First-principles data

* TaS2, nanosheet, +1.2% biaxial strain in its plane: PBE density of states within about 0.2 eV of the Fermi energy 0.768 states/eV per atom, elastic strain energy 4.827 meV/atom, mean in-plane 2D stress (positive = tensile) 1.883 N/m
* Ga2NP [P3m1, no. 156]: PBE+D3(BJ) volume 14.6 Å^3/atom
* ScTiCN [R3m, no. 160]: r2SCAN theoretical band gap Eg 0.00 eV
* SnPbSi2O8 [Imm2]: PBEsol direction-averaged hole mass mh (harmonic mean) 1.479 m_0
* CdIn2GeO6 [P-6m2]: PBEsol density of states within about 0.2 eV of the Fermi energy 0.086 states/eV per atom
* TiFe2Pd [P4mm, no. 99]: EAM (force field) (remark: doubtful: it relaxed to a cell whose proportions differ from the given one's by over 8%) volume 13.7 Å^3/atom
* Zr3CN2 [C2/m, no. 12], +3.6% shear strain between [001] and [010]: r²SCAN+D3(BJ) density of states within about 0.4 eV of the Fermi energy 0.278 states/eV per atom
* NbTi5C2N2 [C2, no. 5], +2% biaxial strain in the (001) plane: SCAN density of states within about 0.2 eV of the Fermi energy 0.599 states/eV per atom
* ordered Hf0.5Zr0.5WS4 [C2/m, no. 12]: PET-OMAD-S (machine-learned potential) volume 19.0 Å^3/atom
* VSiC2 [P3m1, no. 156], on the lattice of MoSiC2: PBE density of states within about 0.2 eV of the Fermi energy 0.548 states/eV per atom
* TaWMoN3 [P-6m2]: vdW-DF-cx density of states within about 0.4 eV of the Fermi energy 0.438 states/eV per atom
* Ti3PtSi4 [Pm, no. 6], +1% uniaxial strain along [001]: PET-OMat-S (machine-learned potential) volume 15.0 Å^3/atom
* Ba2TiNbO6 [P4/mmm, no. 123]: PBEsol volume 13.1 Å^3/atom
* TiO2 [P3221, no. 154], +2.4% biaxial strain in the (11-20) plane: PBEsol volume 20.0 Å^3/atom; vs measured: unstrained TiO2 (P42/mnm): volume 10.41 Å³/atom (diffraction)
* ordered Ge0.125Si0.875 [Cm, no. 8]: PBEsol avg. NN distance at the Ge site (4 neighbors) 2.392 Å
* eta-Mo4Co2C: PBE max. atomic spin moment ms 0.360 μB